In3B2As5 (R3m) by SevenNet-l3i5 (machine-learned potential) (remark: without LO-TO splitting) → highest phonon wavenumber at q = 0 (without LO–TO splitting) 638 cm-1
BaCF (C2/m) by HSE06 → calculated band gap 4.58 eV
Cu2ZnGeSe3Te (Cm) by PET-OMat-S (machine-learned potential) → min. optical phonon freq. at Γ (imag. as negative) 55.55 cm-1
CsLiZnO2 (I-4m2) by ωB97X → calculated smallest valence-to-conduction band gap at the same k-point 9.131 eV
Ta2Mo2Se5Te3 (P3m1) by r²SCAN+rVV10 → magnetization M 0.13 μB per atom
NiCu4 (I4/m) by r²SCAN → density of states within about 0.2 eV of the Fermi energy 0.407 states/eV per atom
Sn2Si2CGe3 (Amm2) by r²SCAN (remark: doubtful: the cell and its end members may not have kept one structure) → mixing energy relative to Si4CGe3 and Sn4CGe3 in the Amm2 structure -1.817 meV/atom
Ti6Nb2VZn3 (Cmmm), (001)-plane biaxial strain: -1.2% by HISS → density of states within about 0.4 eV of the Fermi energy 0.790 states/eV per atom, strain energy per atom 2.073 meV/atom, avg. in-plane stress (+ = tension) -1.637 GPa
IrPdCuGa (F-43m) by GGA-PBEsol → bulk modulus B0 220 GPa
Al3NP2 (P-4m2), -1.5% uniaxial strain along [001] by HSE06 → calculated smallest valence-to-conduction band gap at the same k-point 1.286 eV
BaCu2Ni (R3m) by LDA → density of states within about 0.2 eV of the Fermi energy 0.568 states/eV per atom, mean Fermi speed 4.637 10⁵ m/s
CsLiZrF6 (P312) by PET-MAD-S 1.6 (machine-learned potential) → ΔHf -3.69 eV/atom
zinc-blende AlP (F-43m) by r²SCAN0 → calculated band gap 3.16 eV; vs observed: band gap 2.45 eV (300 K, indirect absorption edge)
CsLuScF7 (Amm2) by TPSS → calculated band gap 5.87 eV
NbAuAl (P-6m2) by PBEsol+DMFT → largest persistent d-electron local moment in the paramagnet 0.211 μB, largest unscreened (instantaneous) d-shell local moment 1.795 μB, quasiparticle mass enhancement 1.169
NaScS2 (R3m) by GGA-PBEsol → Debye temperature from elastic constants 398.8 K
MgAg2ZrSe4 (I-42m) by HSE06 → min. optical phonon freq. at Γ (imag. as negative) 33.24 cm-1
Cu3VS2Te2 (Cmm2) by SCAN (remark: doubtful: it includes the strain energy of another functional's geometry) → ΔHf -0.49 eV/atom
Pr2Ag2ZnHgGa4 (C222) by PET-OMat-S (machine-learned potential) → min. optical phonon freq. at Γ (imag. as negative) 39.51 cm-1
ordered Sr0.5Ca0.5F2 (Cmmm) by HSE06 → calculated smallest valence-to-conduction band gap at the same k-point 8.598 eV
HfPtGe2 (P4/nmm), on the lattice of HfCoGe2 by PET-OMat-S (machine-learned potential) → min. optical phonon freq. at Γ (imag. as negative) 68.78 cm-1
HfGeO4 (P-42_1m) by GGA-PBEsol → bulk modulus B0 219 GPa; vs observed: HfGeO4 (I41/a): bulk modulus 242 GPa (high-pressure angle-dispersive powder X-ray diffraction)
ordered CaGa0.5Al0.5 (R3m) by r²SCAN+D3(BJ) → ΔHf -0.33 eV/atom
FeGa2Te4 (P-42m) by optB88-vdW (remark: not the ground state) → magnetization M 0.56 μB per atom
Rb2HgZnF6 (Fm-3m) by PET-MAD-S 1.6 (machine-learned potential) → longitudinal sound velocity vl (polycrystalline) 4.185 km s⁻¹, shear sound speed (polycrystalline) 2.033 km s⁻¹, Debye temperature from elastic constants 269.8 K
Ti2CN (Pnnm) by r²SCAN → density ρ 5.129 g/cm3, ⟨dNN⟩ 2.129 angstrom, unit-cell parameter a 5.126 angstrom, cell length b 5.166 angstrom, c 2.977 angstrom, mean bond length between the Ti site and its 6 nearest neighbours 2.145 angstrom
Cd3ZnS3Te (Pm), (010)-plane biaxial strain: +1% by MACE-MPA-0+D3(BJ) (machine-learned potential) → strain energy per atom 1.146 meV/atom, avg. in-plane stress (+ = tension) 0.711 GPa
FeRuIr6 (Cmmm) by HSE06 (remark: not the ground state; doubtful) → ΔHf -0.10 eV/atom
Zn4SSeTe2 (R3m) by HISS → calculated band gap 1.74 eV
Mg2Al3InO8 (Cm) by HSE06 → effective mass of electrons 0.43 m_0
LuCuO2 (P6_3/mmc) by TPSSh → calculated band gap 3.33 eV
SnPbGeTe3 (Cc) by SevenNet-l3i5 (machine-learned potential) → bulk modulus B0 30 GPa